Calculated properties

ordered SnCd0.5Zn0.5O2 in P4/mmm was studied in GGA-PBEsol (remark: without LO-TO splitting), where its maximum zone-center phonon frequency (no LO-TO splitting) equals 274 cm⁻¹.
BN in F-43m (+2% biaxial strain in the (001) plane, other dimensions held) was studied in PBE0, where its theoretical minimum direct band gap equals 10.80 eV. As measured, BN (hexagonal (h-BN), P63/mmc) has a smallest direct gap of 6.45 eV (film, doped, 300 K, photocurrent excitation spectroscopy).
the vanadium tin telluride VSnTe4 in P2/m ([100], [010] shear strain component = +1.5%) was studied in LDA, where its net magnetization equals 0.0 μ_B/atom.
Within optB86b-vdW, NbWCN in Cm is found to have a theoretical energy gap of 0.0 eV.
Within PBE+D3, β-silicon nitride is found to have a theoretical energy gap of 4.2 eV. When Si3N4 (amorphous) is measured, the band gap is 5.0 eV (298 K).
CoAuGeSi in Pmn2_1 was studied in GGA-PBEsol, where its V/N equals 15 Å3/atom.
Hg5MnSe2Te4 in Cm was studied in LDA (remark: doubtful: it includes the strain energy of another functional's geometry), where its ΔH_f equals -0.1 eV atom⁻¹.
Within GGA-PBEsol, cubic Laves phase yttrium dialuminide (+1.5% (001) biaxial strain) is found to have a density of states N(E) averaged over approximately E_F ± 0.2 eV of 0.596 states/eV per atom, a strain energy per atom of 5.233 meV per atom and a ⟨σ_∥⟩ (tension positive) of 2.872 GPa.
InVO4 (indium vanadate) in I4_1/a was studied in GGA-PBEsol, where its V/N equals 11 Å3/atom. Experimentally, InVO4 (Cmcm) has a volume of 13.53 Å³/atom (diffraction).
Within GGA-PBE, ordered CdS0.75Se0.25 in P3m1 is found to have a V/N of 27 Å3/atom.
the Rh-Al compound RhAl3 in Pm-3m was studied in LDA, where its V/N equals 14 Å3/atom.
Within r²SCAN, a 2D sheet of ordered W0.5Mo0.5S1.5Se0.5 (ΔL/L_0 = +1.6% along the in-plane direction orthogonal to a shortest lattice vector, other dimensions clamped) is found to have an electron effective mass m* of 0.37 mₑ.
Within HSE06, BaSr2Ti3O9 in P-3m1 (+2% biaxial strain in the (11-20) plane, other dimensions held) is found to have a theoretical energy gap of 3.2 eV.
Within GGA-PBEsol, Cd3S3O10 in P2_1 is found to have an average distance from the S site to its first coordination shell of 1.532 Å.
Within GGA-PBEsol, the Mn-Ir-Al compound MnIrAl2 in P4/mmm (in the MnNiAl2 lattice) is found to have a density of states N(E) averaged over approximately E_F ± 0.2 eV of 0.507 states/eV per atom, an average v_F of 4.443 10⁵ m/s, an electron spin polarization in an energy window around E_F of -67.73 % and a maximum local spin moment of 1.465 μB.
ordered HgSe0.5Te0.5 in R-3m was studied in GGA-PBEsol, where its V/N equals 25 Å3/atom.